1. ThSi2-type erbium disilicide: r²SCAN modulus of rigidity (G) 33.2 GPa, Young modulus 89.2 GPa, Poisson's ratio σ 0.34, density 6.62 g/cc, inverse volume compressibility 94.9 GPa, universal anisotropy factor A<sub>U</sub> 1.0; vs observed: ErSi2 (P6/mmm): density 7.257 g/cm³ (X-ray)
2. V<sub>2</sub>CrSi<sub>6</sub> [C222, #21]: r²SCAN modulus of rigidity (G) 164 GPa, Young modulus 381 GPa, Poisson's ratio σ 0.16, density 4.85 g/cc, inverse volume compressibility 185 GPa, universal anisotropy factor A<sub>U</sub> 0.03
3. SrCuCrTe<sub>3</sub> [Cmcm, #63]: r2SCAN+rVV10 modulus of rigidity (G) 23.9 GPa, Young modulus 61.4 GPa, Poisson's ratio σ 0.29, density 6.29 g/cc, inverse volume compressibility 47.1 GPa, universal anisotropy factor A<sub>U</sub> 0.90
4. MoNiP<sub>8</sub> [P-31c, #163]: r²SCAN modulus of rigidity (G) 114 GPa, Young modulus 271 GPa, Poisson's ratio σ 0.19, density 4.53 g/cc, inverse volume compressibility 146 GPa, universal anisotropy factor A<sub>U</sub> 0.37
5. Sc<sub>2</sub>IrAu [P4/mmm, #123]: r²SCAN modulus of rigidity (G) 49.3 GPa, Young modulus 132 GPa, Poisson's ratio σ 0.34, density 11.1 g/cc, inverse volume compressibility 140 GPa, universal anisotropy factor A<sub>U</sub> 0.54
6. RbHSO<sub>4</sub> (rubidium hydrogen sulfate) [P2<sub>1</sub>/c, #14]: r²SCAN modulus of rigidity (G) 8.2 GPa, Young modulus 21.6 GPa, Poisson's ratio σ 0.32, density 2.95 g/cc, inverse volume compressibility 17.4 GPa, universal anisotropy factor A<sub>U</sub> 4.1; vs observed: density 2.892 g/cm³ (monoclinic)
7. AgSn<sub>5</sub>Sb<sub>4</sub> [I4/mmm, #139]: r2SCAN+rVV10 modulus of rigidity (G) 20.2 GPa, Young modulus 54.3 GPa, Poisson's ratio σ 0.35, density 7.18 g/cc, inverse volume compressibility 58.9 GPa, universal anisotropy factor A<sub>U</sub> 7.4
8. rock-salt GeSe [Fm-3m]: r²SCAN modulus of rigidity (G) 49.7 GPa, Young modulus 118 GPa, Poisson's ratio σ 0.19, density 5.67 g/cc, inverse volume compressibility 62.6 GPa, universal anisotropy factor A<sub>U</sub> 1.0; vs observed: GeSe (Pnma): bulk modulus 37.9 GPa; GeSe (orthorhombic, Pnma): density 5.6 g/cm³ (298 K)
9. CoPt5 [C2/m]: r²SCAN modulus of rigidity (G) 90.1 GPa, Young modulus 241 GPa, Poisson's ratio σ 0.34, density 19.3 g/cc, inverse volume compressibility 249 GPa, universal anisotropy factor A<sub>U</sub> 0.35
10. Sr2PtAuP2 [P-6m2]: r²SCAN modulus of rigidity (G) 41.1 GPa, Young modulus 105 GPa, Poisson's ratio σ 0.28, density 7.72 g/cc, inverse volume compressibility 77.2 GPa, universal anisotropy factor A<sub>U</sub> 0.36
11. C<sub>22</sub>H<sub>14</sub>N<sub>4</sub>O<sub>4</sub> [P-1, #2]: r2SCAN+rVV10 modulus of rigidity (G) 7.1 GPa, Young modulus 18.5 GPa, Poisson's ratio σ 0.30, density 1.49 g/cc, inverse volume compressibility 11.6 GPa, universal anisotropy factor A<sub>U</sub> 16
12. Sr<sub>3</sub>Ir<sub>2</sub>Sn<sub>4</sub> [C2/m, #12]: r²SCAN modulus of rigidity (G) 26.9 GPa, Young modulus 69.6 GPa, Poisson's ratio σ 0.29, density 7.60 g/cc, inverse volume compressibility 54.6 GPa, universal anisotropy factor A<sub>U</sub> 0.85
13. Ba<sub>2</sub>PdPt<sub>3</sub>Ge<sub>4</sub> [P-4m2, #115]: r²SCAN modulus of rigidity (G) 32.3 GPa, Young modulus 86.8 GPa, Poisson's ratio σ 0.34, density 9.98 g/cc, inverse volume compressibility 91.8 GPa, universal anisotropy factor A<sub>U</sub> 0.90
14. Cu<sub>2</sub>ZnGaTe<sub>4</sub> [I-42m, #121]: r2SCAN+rVV10 modulus of rigidity (G) 19.8 GPa, Young modulus 53.2 GPa, Poisson's ratio σ 0.35, density 6.05 g/cc, inverse volume compressibility 57.8 GPa, universal anisotropy factor A<sub>U</sub> 0.76
15. SiAs<sub>4</sub>Se<sub>8</sub> [F-43m, #216]: r2SCAN+rVV10 modulus of rigidity (G) 8.0 GPa, Young modulus 22.5 GPa, Poisson's ratio σ 0.41, density 4.91 g/cc, inverse volume compressibility 41.0 GPa, universal anisotropy factor A<sub>U</sub> 0.68
16. ordered WSe<sub>1.5</sub>S<sub>0.5</sub> [P-6m2, #187]: r2SCAN+rVV10 modulus of rigidity (G) 39.4 GPa, Young modulus 95.2 GPa, Poisson's ratio σ 0.21, density 8.81 g/cc, inverse volume compressibility 39.7 GPa, universal anisotropy factor A<sub>U</sub> 4.9